DFT results

Q: What does MACE-MPA-0 (machine-learned potential) give for HfNbS4 [P-4m2] (remark: without LO-TO splitting)?
A: The highest zone-center phonon frequency is 274 cm⁻¹.

Q: What does DFT (PBE) give for ordered In₀.₂₅Ga₀.₇₅N [P3m1, No. 156]?
A: The lattice constant a is 3.305 Å, the lattice constant c is 21.67 Å, the density is 6.158 g/cm³, the mean distance to the nearest neighbour is 1.985 Å, the shortest distance from Ga to its first shell of neighbours is 1.945 Å and the longest distance from Ga to its first shell of neighbours is 2.008 Å.

Q: What does DFT (PBEsol) give for ordered Ga₀.₅Al₀.₅P [P3m1, No. 156] (in the unit cell of GaAlAs₂)?
A: The elastic constant C33 is 126.2 GPa, the elastic constant C44 is 37.63 GPa, the Poisson's ratio (Hill average) is 0.156, the longitudinal speed of sound in a polycrystal is 6.119 km/s, the transverse speed of sound in a polycrystal is 3.908 km/s and the elastic Debye temperature is 450.8 K.

Q: What does PET-OMat-S (machine-learned potential) give for WMoO6 [P6/mmm] (remark: without LO-TO splitting)?
A: The highest zone-center phonon frequency is 978 cm⁻¹.

Task: estimate the PBEsol0 result for Nb1 O6 Sb1 Ti1 [P1̄, No. 2] ((001) biaxial strain, ε = +1%).
Answer: calculated smallest direct gap 4.021 eV

Q: What does WC give for Se2 Sr1 [I4/mmm, No. 139] (remark: doubtful: the gap is so narrow that the bands may be inverted)?
A: The mean electron effective mass is 0.27 electron masses.

Q: What does DFT-LDA give for Ti4Ta3VC8 [C2/m] (-2.4% uniaxial strain along [001])?
A: The calculated band gap is 0.0 eV.

Task: estimate the DFT (PBE) result for Ag2 Cu3 Ni1 Sn2 [Pm, No. 6] ((100) biaxial strain, ε = -3%).
Answer: calculated band gap 0.0 eV

Q: What does optB88-vdW give for WMoSe2Te2 [P3m1] (-0.5% biaxial strain in the (0001) plane)?
A: The volume is 24 Å³ per atom.

Q: What does DFT (PBEsol) give for In3Ga4P7 [R3m]?
A: The hole mass (harmonic mean over directions) is 0.206 m_e.

Task: estimate the DFT (PBEsol) result for rutile chromium dioxide [P4₂/mnm, No. 136] ((110) biaxial strain, ε = -0.8%).
Answer: density of states within about 0.2 eV of the Fermi level 0.264 states/eV per atom, spin polarisation near the Fermi level 99.98 %, largest spin moment on one atom 1.993 μB, energy relative to the unstrained cell 2.710 meV/atom and mean in-plane stress, positive in tension -5.364 GPa

Task: estimate the SCAN result for rock-salt lithium chloride [Fm3̄m, No. 225].
Answer: shear modulus (Hill average) 25.14 GPa, Young's modulus (Hill average) 61.54 GPa, elastic constant C11 66.72 GPa, elastic constant C12 22.40 GPa and elastic constant C44 27.34 GPa
Experiment gives it a shear modulus of 19.23 GPa (NaCl structure, polycrystal, 298 K, Voigt-Reuss-Hill average of single-crystal constants, from single-crystal elastic constants), a Young's modulus of 47.97 GPa (NaCl structure, polycrystal, 298 K, Voigt-Reuss-Hill average of single-crystal constants, from single-crystal elastic constants), a C11 of 49.27 GPa (single crystal, 300 K), a C12 of 22.6 GPa (300 K) and a C44 of 24.6 GPa (NaCl structure, single crystal, 298 K, adiabatic, ultrasonic).

Q: What does PBE+D3(BJ) give for ZrSnTe4 [P2/m] (+1% uniaxial strain along [001])?
A: The volume is 31 Å³ per atom.

Q: What does GFN1-xTB (tight binding) give for Al1 B5 N6 [Amm2, No. 38] (at 2 GPa)?
A: The volume is 10 Å³ per atom.

Q: What does PBE+U give for AgBiVO4 [P4322]?
A: The volume is 15 Å³ per atom.

Task: estimate the DFT-LDA result for Ga4TeSeS2 [P3m1].
Answer: lowest optical phonon at the zone centre (negative if imaginary) 15.20 cm⁻¹

Task: estimate the DFT-LDA result for S1 Se5 V2 Zr1 [P3m1, No. 156] ((0001) biaxial strain, ε = -1.2%).
Answer: net magnetic moment 0.1 μB per atom

Q: What does DFT (PBE) give for As4 Ba2 Co2 O1 Ti2 [I4/mmm, No. 139] ((001) biaxial strain, ε = +1.2%)?
A: The strain normal to the (001) plane is -1.282 %.

Task: estimate the DFT (PBEsol) result for Li1 S2 Sb1 [C2/c, No. 15] ((100) biaxial strain, ε = +1%).
Answer: longest distance from Li to its first shell of neighbours 2.754 Å and strain normal to the (100) plane -0.557 %

Task: estimate the PBE0@PBE result for B1 aluminum nitride.
Answer: calculated band gap 6.7 eV
As measured, AlN (wurtzite, P63mc) has a band gap of 6.28 eV (300 K).

Task: estimate the MACE-MPA-0 (machine-learned potential) result for body-centered cubic barium.
Answer: shear modulus (Hill average) 5.35 GPa, Young's modulus (Hill average) 13.98 GPa, elastic constant C11 15.65 GPa, elastic constant C12 10.16 GPa, elastic constant C44 8.36 GPa and Poisson's ratio (Hill average) 0.306
As measured, it has a shear modulus of 4.86 GPa (bcc, 298 K, annealed), a Young's modulus of 12.4 GPa (bcc), a C11 of 12.6 GPa (single crystal), a C12 of 8 GPa (single crystal), a C44 of 9.5 GPa (300 K, inelastic neutron scattering) and a Poisson's ratio of 0.28 (bcc).

Q: What does HSEsol give for Al3Ga2P3Sb2 [R3m]?
A: The calculated band gap is 0.5 eV.

Q: What does DFT (PBEsol) give for Cd2 O6 Sn1 Ti1 [R3, No. 146] ((0001) biaxial strain, ε = -1%)?
A: The hole mass (harmonic mean over directions) is 1.172 m_e, the energy relative to the unstrained cell is 2.533 meV/atom and the mean in-plane stress, positive in tension is -3.099 GPa.

Task: estimate the PET-OMat-S (machine-learned potential) result for Cu2 Sc1 [I4/mmm, No. 139] (remark: without LO-TO splitting).
Answer: highest zone-center phonon frequency 252 cm⁻¹

Task: estimate the DFT (PBE) result for ordered AgCl₀.₆I₀.₄ [Immm, No. 71] (+3% equibiaxial strain in (001), other strain components zero).
Answer: mean electron effective mass 0.21 electron masses

Q: What does DFT (PBE) give for Al3 As2 Sb1 [I4̄m2, No. 119]?
A: The formation energy is -0.4 eV per atom.

Q: What does DFT (PBE) give for ordered Hf₀.₅Ti₀.₅O₂ [P4/nbm, No. 125] (initial symmetry P4/nbm)?
A: The formation energy is -3.3 eV per atom.
Measurements on HfTiO4 (orthorhombic alpha-PbO2 type, disordered, Pbcn) find a formation enthalpy of -2034 kJ/mol (powder, 298 K, oxide-melt solution calorimetry with tabulated oxide enthalpies).

Task: estimate the DFT (PBEsol) result for ScSi2TaO8 [I-4m2] (+0.75% biaxial strain in the (110) plane).
Answer: energy relative to the unstrained cell 1.290 meV/atom and mean in-plane stress, positive in tension 2.666 GPa

Q: What does revPBE+D3(BJ) give for Ca1 O6 Zn5 [P3m1, No. 156]?
A: The hole mass (harmonic mean over directions) is 0.858 m_e.

Q: What does DFT (PBE) give for CuPt-ordered Ga₀.₅Al₀.₅As (at 1.5 GPa)?
A: The volume is 23 Å³ per atom.

Q: What does vdW-DF-C09 give for Co1 Cu2 Ni1 [P4mm, No. 99]?
A: The net magnetic moment is 0.5 μB per atom.

Q: What does DFT (PBEsol) give for In4P2AsSb [P-4m2] (-0.75% biaxial strain in the (001) plane)?
A: The volume is 28 Å³ per atom.